First-principles data

Crystal, Symmetry, Case, Method, Remark, Result, experiment
(001) orthorhombic NbCaO3 surface, -, -, r2SCAN meta-GGA, -, WF 2.81 eV, -
VTaO4, #109, -, spin-polarised G₀W₀@HSE06 (with r2SCAN+U's spin-orbit coupling added), -, "CBM spin splitting (G0W0+SOC, HSE06 starting point) 0.30 eV; fundamental gap from one-shot GW on top of HSE06 including spin–orbit effects 3.10 eV; HSE06+G0W0+SOC energy of the lowest empty d level relative to the conduction band minimum 0.00 eV", -
AlSiTe, #166, -, r2SCAN+rVV10, -, incompressibility 34 GPa, -
Sr4LiB3N6, #229, -, "diffusion Monte Carlo on cohesion (with LDA's fixed nodes, against r2SCAN)", -, diffusion Monte Carlo correction to the cohesive energy -0.08 eV per atom, -
IrMo5V6, #71, -, r2SCAN meta-GGA, -, net magnetic moment μ 0.00 μB per atom, -
Cd3TeS2, Cc, -, r2SCAN+rVV10, -, ρ 5.25 g/cc; energy above the lowest-energy combination of other phases 21 meV per atom; E_coh 2.78 eV per atom, -
(010) Al2Cu9Y3 surface, #71, -, r2SCAN meta-GGA, -, surface energy γ 1.42 J m⁻², -
(211) chalcopyrite cadmium tin arsenide surface, -, -, r2SCAN meta-GGA, -, surface energy γ 0.60 J m⁻², -
half-Heusler ZrPdPb, F-43m, -, r2SCANh, -, formation enthalpy -0.71 eV per atom, -
NaMnSi2O6, C2/c, -, derived from the RPA on the spins' coupling (on r2SCAN+U's orbitals), too small to rank the orders, energy gain of the best antiparallel spin arrangement over parallel alignment in the random phase approximation 1.7 meV per magnetic atom, -
Ga2Ti6N, #123, -, r2SCAN meta-GGA, -, volume per atom 14.8 Å^3/atom, -
Pt6Si5, P21/m, (001) surface, r2SCAN meta-GGA, -, surface energy γ 1.56 J m⁻², -
SrGd2O4, Pnma, -, r2SCAN meta-GGA, -, formation enthalpy -3.52 eV per atom, -
(110) La3Ge surface, #86, -, GGA-PBEsol, -, WF 2.76 eV, -
MoVTi3, #11, -, r2SCAN meta-GGA, -, volume per atom 16.2 Å^3/atom, -
scheelite-type zirconium germanate, -, -, r2SCAN meta-GGA, -, net magnetic moment μ 0.00 μB per atom, -
CaBa2O3, #70, -, HSE06 hybrid DFT, -, calculated VBM–CBM gap 3.51 eV, -
Cu2SiSe3, Cc, -, HSE06 hybrid DFT, -, calculated VBM–CBM gap 1.40 eV, -
PCl2F, #62, -, r2SCAN+rVV10, -, volume per atom 24.0 Å^3/atom, -
NiCoSi, #62, -, r2SCAN meta-GGA, -, G 95 GPa; Young's modulus (Y) 247 GPa, -
Er3GaS6, Cmc21, -, "a photovoltaic cell's simulation (drift-diffusion, with HSE06's gap and AMSET on r2SCAN's bands)", -, monochromatic cell efficiency η at 450 nm 0.00 %, -
CuIrY2, #11, -, r2SCAN meta-GGA, -, G 27 GPa; Young's modulus (Y) 73 GPa, -
RbNaPbO3, Cmcm, (201) surface, r2SCAN+rVV10, -, surface energy γ 0.66 J m⁻², -
ordered TeBrCl, #1, -, r2SCAN+rVV10, -, ρ 4.30 g/cc; energy above the lowest-energy combination of other phases 42 meV per atom; E_coh 2.23 eV per atom, -
InCd2CuSe4, #8, -, r2SCAN meta-GGA, -, G 18 GPa; Young's modulus (Y) 48 GPa, -
Al2NiMn, #123, -, r2SCAN meta-GGA, -, maximum atomic magnetic moment μ_max 3.00 μ_B; magnetization 0.65 T; magnitude of the spin polarisation P at the Fermi energy 7 %; FM stabilisation energy against the most favourable competing order 12 meV per magnetic atom, "Ni0.5Mn0.5Al (alloy, Pm-3m): saturation moment per atom 0.385 μB (4 K, vibrating sample magnetometry)"
(210) SnTaTi2 surface, #225, -, r2SCAN meta-GGA, -, surface energy γ 2.02 J m⁻², -
wurtz-stannite CdAg2SiS4, -, -, r2SCAN meta-GGA, -, formation enthalpy -0.58 eV per atom, -
Al2GeS, #122, -, AFQMC on cohesion (with the RPA's size correction), -, E_coh (AFQMC) 4.08 eV per atom; relative correlation contribution to the cohesive energy 38 %, -
chalcopyrite BeSiAs2, -, -, r2SCAN meta-GGA, -, volume per atom 19.0 Å^3/atom, -
triclinic Al11Mn4, -, element: Al, r2SCAN meta-GGA, -, principal EFG component V_zz at Al -5.19 10²¹ V/m²; Al quadrupolar asymmetry parameter η_Q 0.14; ²⁷Al nuclear quadrupole coupling constant C_Q 18.39 MHz; ²⁷Al NQR frequency (±3/2 ↔ ±5/2) 5.49 MHz, -
Sr2SnS4, Ama2, (010) surface, r2SCAN+rVV10, -, surface energy γ 0.58 J m⁻², -